Simulation summary

## alpha-plumbous oxide (P4/nmm), +2.25% (001) biaxial strain
LDA results
remark: without LO-TO splitting
ω$_{max}$(Γ): 384 1/cm

## PaCl4 (I41/amd), on the lattice of PaBr4
r2SCAN results
remark: without LO-TO splitting
ω$_{max}$(Γ): 269 1/cm

## cubic strontium tin oxide
PBEsol results
remark: without LO-TO splitting
ω$_{max}$(Γ): 691 1/cm

## δ-tungsten mononitride, 16 GPa
PBEsol results
remark: without LO-TO splitting
ω$_{max}$(Γ): 534 1/cm

## ordered WSe$_{1.5}$S$_{0.5}$, nanosheet, in-plane strain: +1%, biaxial
GFN1-xTB (tight binding) results
remark: without LO-TO splitting
ω$_{max}$(Γ): 397 1/cm

## AlCuC$_{2}$O$_{6}$ (R$\bar{3}$), +1.5% (0001) biaxial strain, out-of-plane dimension fixed
MACE-MPA-0 (machine-learned potential) results
remark: without LO-TO splitting
ω$_{max}$(Γ): 1339 1/cm

## AlGaAg$_{2}$O$_{4}$ (P$\bar{6}$m2)
MACE-MPA-0 (machine-learned potential) results
remark: without LO-TO splitting
ω$_{max}$(Γ): 659 1/cm

## GaAlSb2 (P3m1), -1% biaxial strain in the (11-20) plane
MACE-MPA-0 (machine-learned potential) results
remark: without LO-TO splitting
ω$_{max}$(Γ): 287 1/cm

## ScInCu$_{2}$O$_{4}$ (P$\bar{3}$m1)
SevenNet-l3i5 (machine-learned potential) results
remark: without LO-TO splitting
ω$_{max}$(Γ): 715 1/cm

## CaV2O6 (C2/m)
PBE results
remark: without LO-TO splitting
ω$_{max}$(Γ): 982 1/cm
experiment: highest zone-centre phonon 958 cm⁻¹ (powder, Raman spectroscopy)

## Ti2SeS (P-6m2)
r2SCAN results
remark: without LO-TO splitting
ω$_{max}$(Γ): 316 1/cm

## ZnHgSiS$_{4}$ (I$\bar{4}$)
PBE results
remark: without LO-TO splitting
ω$_{max}$(Γ): 502 1/cm

## wurtzite cadmium(II) telluride
r2SCAN results
remark: without LO-TO splitting
ω$_{max}$(Γ): 142 1/cm
experiment: CdTe (F-43m): highest zone-centre phonon 141 cm⁻¹ (Raman scattering)

## CdZn3SeTe3 (P3m1), at 3 GPa
PBEsol results
remark: without LO-TO splitting
ω$_{max}$(Γ): 213 1/cm

## ZnRhY$_{2}$ (P4/mmm), +1.5% (001) biaxial strain
MACE-MPA-0 (machine-learned potential) results
remark: without LO-TO splitting
ω$_{max}$(Γ): 154 1/cm

## TaZrSi$_{4}$ (F222)
PET-OMat-S (machine-learned potential) results
remark: without LO-TO splitting
ω$_{max}$(Γ): 398 1/cm